When VWCo6 [P-6m2, #187] is calculated with DFT-r2SCAN, the imaginary part of the interband dielectric function at 3 eV is 30 and the imaginary part of the interband dielectric function at 5 eV is 8.8.
We ran DFT-r2SCAN on Ti3Nb [P6_3/mmc, #194] and found that its avg. Bader vol. (Ti) is 14.3 Å^3 and its avg. Bader vol. (Nb) is 27.2 Å^3.
When ordered Sr0.5Ca0.5Y2S4 [R3m, #160] is calculated with r2SCAN+rVV10, the compression modulus is 62 GPa.
We ran DFT-r2SCAN on Ba2RhCu3Sb4 [P-4m2] and found that its V/N is 23.6 Å^3/atom.
When β-caesium tin iodide is calculated with r2SCAN+rVV10, the V/N is 45.9 Å^3/atom. As measured, CsSnI3 (Pnma) has a volume of 43.59 Å³/atom (300 K, diffraction).
When Sr2Cu(BO3)2 [C2/m, #12] is calculated with r2SCAN+U, the calculated minimum direct band gap is 2.43 eV.
We ran DFT-r2SCAN on CaIrPtGa2 [P4/nmm] and found that its principal component of the electric field gradient at the calcium site is 1.81 ×10²¹ V/m², its η of the EFG at Ca is 0.00, its magnitude of the Ca quadrupole coupling constant is 1.79 MHz and its highest ν_NQR(Ca) is 0.383 MHz.
We ran DFT-r2SCAN on Y4ZrIr5 [P4/mmm] and found that its per-atom electron population of the occupied Y(4d) states is 2.1, its occupied Y 4d band centre relative to E_F is -2.86 eV, its per-atom electron population of the occupied Zr(4d) states is 2.9, its occupied Zr 4d band centre relative to E_F is -3.61 eV, its per-atom electron population of the occupied Ir(5d) states is 8.1 and its occupied Ir 5d band centre relative to E_F is -2.71 eV.
When Cs2CuPdCl6 [I4/mmm, #139] is calculated with r2SCAN+U+rVV10, the formation energy is -1.39 eV per atom.
We ran DFT-r2SCAN on Pd2ScO4 [I4_1/a, #88] and found that its shortest Pd–O bond length is 1.99 angstrom and its shortest Sc–O bond length is 2.16 angstrom.
We ran r2SCAN+U on sodium manganese orthophosphate [Cmcm, #63] and found that its m_h* (∥ a) is 3.2 m0, its effective hole mass parallel to b is 8.7 m0 and its m*_h,∥c is 14 m0.
When Mn3Au5 [C2/m, #12] is calculated with DFT-r2SCAN, the shortest Mn–Au bond length is 2.69 angstrom and the Au–Au nearest-neighbor distance is 2.81 angstrom.
When Y4RhIn12 [Im-3m, #229] is calculated with DFT-r2SCAN, the avg. Bader charge (Y) is 1.51 e, the avg. Bader charge (Rh) is -0.95 e and the avg. Bader charge (In) is -0.42 e.
When NiTeSe2 [R-3m] is calculated with DFT-r2SCAN, the real part of the dielectric function at 633 nm is -5.5 and the imaginary part of the dielectric function at 633 nm is 15.
When the 121Sb Mössbauer spectrum of Ti8Bi2Sb [C2/m, #12] is calculated with DFT-r2SCAN, the Sb isomer shift relative to InSb is 2.69 mm/s, the nuclear quadrupole coupling constant of antimony is 2.86 mm/s, the principal component of the electric field gradient at the antimony site is 6.52 ×10²¹ V/m² and the η of the EFG at Sb is 0.97.
When Nb3CTe3 [P2_1/m, #11] is calculated with DFT-r2SCAN, the Fermi-level DOS including spin-orbit effects is 0.37 per eV per atom.
When LaCeY2N4 [P2/m, #10] is calculated with DFT-r2SCAN, the calculated band-gap energy is 0.00 eV.
We ran r2SCAN+rVV10 on RbLiSnCl4 [P21/m] and found that its magnitude of the Li quadrupole coupling constant is 0.091 MHz, its highest ν_NQR(Li) is 0.047 MHz, its principal component of the electric field gradient at the tin site is -9.13 ×10²¹ V/m² and its η of the EFG at Sn is 0.68.
When lead tetraborate [Pmn2_1, #31] is calculated with DFT-r2SCAN, the energy separation between the two highest valence bands is 0.19 eV.
We ran DFT-r2SCAN on dibarium silicate [P2_1/m, #11] and found that its density of states effective mass for electrons is 0.48 m0, its CB effective density of states at 300 K is 8.4e+18 cm^-3, its spacing of the two lowest CBs is 0.36 eV, its hole effective mass is 9.8 m0, its m_h* (DOS) is 16 m0 and its 300 K effective density of valence-band states N_V is 1.7e+21 cm^-3.
We ran DFT-HSE06 on Sr6N3Br2Cl [P-3m1, #164] and found that its calculated minimum direct band gap is 2.93 eV and its calculated band-gap energy (incl. SOC) is 2.91 eV.
When Hf2Ni9Cu [P4/mmm, #123] is calculated with r2SCAN with spin–orbit coupling, the orbital contribution to the Hf magnetic moment with spins oriented along the c axis is -0.002 μB, the orbital contribution to the Cu magnetic moment with spins oriented along the c axis is 0.004 μB, the orbital moment of Hf for a-axis magnetisation is -0.002 μB and the orbital moment of Cu for a-axis magnetisation is 0.001 μB.
When VNi5Ga4 [P4/mmm, #123] is calculated with DFT-r2SCAN, the bulk resistivity times mean free path along the axis where the product is largest is 13.9 ×10⁻¹⁶ Ω m² and the spin polarisation of the current is 3 %.
When AgW(PO4)2 [C2/m, #12] is calculated with r2SCAN+U, the largest spin magnetic moment in an atom-centered sphere is 0.47 μB.